Formula  Space group  System  observed  Functional  Computed band gap [eV]
ordered In₀.₅Ga₀.₅S  R3m  -  -  r²SCAN+D3(BJ)  1.49
Ga₅NAs₄  Imm2  -  -  optB86b-vdW  0.00
CdMg₂O₃  P3̄m1  -  -  LDA  2.27
dolomite MgCaC₂O₆  R3̄  +0.5% uniaxial strain along [0001]  -  vdW-DF3-opt1  5.10
In₂Ga₂AsSb₃  R3m  -  -  HSE03  0.00
Sb₄SSe₃Te₂  R3m  -  -  LDA  0.35
AuS₂  Pa3̄  -  -  HSE06  0.00
molybdenum mononitride (MoN)  P6₃/mmc  +0.75% uniaxial strain along [0001]  unstrained MoN (P63mc): band gap = 0 eV (a metal, no gap)  HSE06  0.00
AlAuZr  P6₃mc  on the lattice of ZrAuGa  -  HSE06  0.00
HfCl3Br  Pmn21  -  -  r²SCAN+SOC  4.75
Cu₄CdZnO₆  Pmm2  -  -  PBEsol+DMFT  2.15
Y₂CaF₈  C2/m  -  -  HSE06  9.24
Pt₅Ir  C2/m  -  -  LDA  0.00
Pd₄VW  P4/mmm  -  -  HISS  0.00
In₄GeS₃  I4/mmm  +2% uniaxial strain along [100], other dimensions held  -  r2SCAN  0.00
ZnMg₅O₆  P3̄m1  +2.25% biaxial strain in the (0001) plane, other dimensions held  -  PBEsol  3.18
cubic boron monoarsenide  F4̄3m  -  band gap = 1.82 eV (zincblende)  DSH  1.91
LuY₂LaO₆  P3m1  -  -  r2SCAN  4.39
Mg2NiAu4  I4/mmm  -  -  HSEsol  0.00
YMn2Al2C  P4/mmm  -  -  MS-PBEl  0.00
SrNi2Si2N  I4/mmm  +3% uniaxial strain along [100], other dimensions held  -  HSE06  0.00
ordered SrS₀.₅Te₀.₅  R3̄m  on the lattice of Ba2STe  -  LDA  1.75
LuNaO₂  P6₃/mmc  -  -  vdW-DF-cx  3.49
Ga₂InPAs₂  Imm2  -  -  HSE12  1.43
MgHg₂Se₂Te  I4̄m2  -  -  HSE06  0.65
Si₆GeC₅  P31m  -  -  LDA  1.46
ordered GaP₀.₈As₀.₂  Imm2  on the lattice of Al5P4As  unstrained GaP0.8As0.2 (alloy, F-43m): band gap = 2.2 eV (300 K)  PBEsol  1.32
tetrachlorogermane (GeCl₄)  C2/c  at 3 GPa  -  B3PW91  5.77
PdCr₄  Fmmm  -  -  HSE06  0.00
RuTaAs  F4̄3m  +3% biaxial strain in the (111) plane  -  B3PW91  1.47
Zr2TeSe6  C2/m  -  -  HSEsol  1.15
RhNa₂  Fm3̄m  at 3 GPa  -  SCAN  0.00